crystal  space group  experiment  method  calculated electronic band gap [eV]
monoclinic YSb<sub>3</sub>Te<sub>6</sub>  #11  -  r2SCAN+rVV10  0.47
trigonal Ge<sub>2</sub>Te<sub>3</sub>  #162  -  rev-vdW-DF2  0.00
CsLiBr2  P4/nmm  -  HSE06 hybrid DFT  5.53
BaGaF5  P212121  -  HSE06 hybrid DFT  8.54
tetragonal AgGaTe<sub>2</sub>  #122  band gap = 1.32 eV  HSE06 hybrid DFT  1.25
monoclinic Zn<sub>2</sub>Sb<sub>2</sub>O<sub>7</sub>  #15  -  HSE06 hybrid DFT  3.58
orthorhombic SiPN<sub>3</sub>  #31  -  r2SCAN meta-GGA  4.43
Ba2MoO5  P1  -  HSE06 hybrid DFT  3.91
cubic ordered Mg<sub>0.75</sub>Hg<sub>0.25</sub>Te  #215  -  HSE06 hybrid DFT  1.99
cubic Lu<sub>2</sub>HgTe<sub>4</sub>  #227  -  r2SCAN0  0.72
rhombohedral ZrNF  #166  -  HSE06 hybrid DFT  3.41
cubic In<sub>4</sub>GeS<sub>4</sub>  #205  -  HSE06 hybrid DFT  2.02
HfV3O9  Cc  -  r2SCAN+U  0.67
SbSe2  Cmc21  -  HSE06 hybrid DFT  0.76
hexagonal LaAg<sub>2</sub>Al<sub>3</sub>  #191  -  r2SCAN meta-GGA  0.00
orthorhombic Li<sub>3</sub>Ba<sub>3</sub>Cu<sub>4</sub>N<sub>4</sub>  #71  -  HSE06 hybrid DFT  0.00
orthorhombic HfNb<sub>3</sub>  #71  -  r2SCAN meta-GGA  0.00
Ca2PbSnTe4  I-4m2  -  HSE06 hybrid DFT  1.30
rhombohedral Co<sub>10</sub>Ge<sub>3</sub>O<sub>16</sub>  #166  -  HSE06 hybrid DFT  3.36
orthorhombic CaB<sub>2</sub>C<sub>6</sub>  #42  -  HSE06 hybrid DFT  1.13
rhombohedral Na<sub>3</sub>PdIn<sub>3</sub>O<sub>8</sub>  #166  -  HSE06 hybrid DFT  3.30
tetragonal CaPbSe<sub>2</sub>  #123  -  HSE06 hybrid DFT  1.02
orthorhombic Ta<sub>2</sub>V<sub>3</sub>B<sub>6</sub>  #65  -  r2SCAN meta-GGA  0.00
monoclinic Ra<sub>8</sub>Sb<sub>4</sub>O<sub>17</sub>  #8  -  GW (G0W0@r2SCAN)  3.76